First-principles data

tetragonal silver tetraiodomercurate(II) by HSE06 -> theoretical band gap 2.21 eV [experiment: Ag2HgI4 (I-4): band gap 2.45 eV (nanostructure, diffuse reflectance)]
ordered Ba0.5Sr0.5Be2As2 in P4/mmm by HSE06 -> theoretical band gap 0.73 eV
gold thallium telluride Au3Tl2Te2 in C2/m by r²SCAN+rVV10 -> theoretical band gap 0.00 eV
Ti7Nb2 intermetallic in P-62m by r²SCAN -> theoretical band gap 0.00 eV
rubidium copper iron sulfide RbCuFeS2 in I-4m2 by r²SCAN+rVV10 -> theoretical band gap 0.21 eV
SrBiO2Cl in C2/m by G0W0 with spin-orbit coupling -> theoretical band gap 5.02 eV [experiment: SrBiO2Cl (Cmcm): band gap 3.5 eV (powder)]
KSbS2 in Pna21 by HSE06+D3 -> theoretical band gap 2.87 eV [experiment: KSbS2 (C2/c): band gap 1.67 eV (polycrystal, 300 K, database entry flagged as not calculated)]
Hf2Zr2Zn3 intermetallic in P6/mmm by r²SCAN -> theoretical band gap 0.00 eV
K4MgTe3O12 in Im-3m by r²SCAN -> theoretical band gap 0.73 eV
Na4SiS4 (sodium orthothiosilicate) in P-421c by r²SCAN -> theoretical band gap 3.45 eV
barium magnesium sulfide Ba3MgS4 in I-43m by HSE06 -> theoretical band gap 3.35 eV
potassium scandium oxide KScO2 in I-42d by HSE06 -> theoretical band gap 5.28 eV
gold aluminum selenide AuAlSe2 in I-42d by PBE -> theoretical band gap 0.00 eV
CmBO3 in P21 by HSE06 -> theoretical band gap 5.79 eV
Cs2LiLuBi2 intermetallic in P-4m2 by r²SCAN -> theoretical band gap 1.36 eV
gadolinium lutetium oxide GdLuO3 in Pnma by r²SCAN -> theoretical band gap 4.31 eV
rubidium zinc indium phosphide RbZnIn2P3 in Ama2 by HSE06 -> theoretical band gap 1.16 eV
NaHSe (sodium hydrogen selenide) in Cc by an optimally tuned hybrid with spin-orbit coupling -> theoretical band gap 5.63 eV
mercury platinum fluoride HgPtF6 in R-3 by HSE06 -> theoretical band gap 3.18 eV
Cs4Ti3F13 in I-4m2 by r²SCAN+U -> theoretical band gap 1.86 eV
ordered Rb0.5Na0.5InTe2 in I422 by HSE06 -> theoretical band gap 1.63 eV
actinium protactinium oxide AcPaO4 in R-3m by r²SCANh -> theoretical band gap 4.49 eV
YFe4B12 in Immm, no spin by r²SCAN -> theoretical band gap 0.00 eV
calcium manganese selenide Ca4MnSe5 in R-3m by r²SCAN+rVV10 -> theoretical band gap 1.95 eV
ordered LiGa0.5Al0.5S2 in I-4 by PBE -> theoretical band gap 3.37 eV
mercury plutonium fluoride Hg2PuF8 in C2 by HSE06 -> theoretical band gap 3.69 eV
Rb3OBr in Pm-3m by DD-r²SCANH with spin-orbit coupling -> theoretical band gap 3.30 eV
rubidium scandium rhenium oxide Rb2ScReO6 in P-31c by HSE06 -> theoretical band gap 3.72 eV
RuSbO4 in I41md by r²SCAN -> theoretical band gap 0.38 eV
ordered CaBeAs0.5P1.5 in Pm by HSE06 -> theoretical band gap 0.14 eV
cubic double perovskite BYNO by PBE -> theoretical band gap 3.03 eV [experiment: band gap 3.8 eV (powder, diffuse reflectance)]
Lu6TeO12 in R-3 by HSE06 -> theoretical band gap 4.52 eV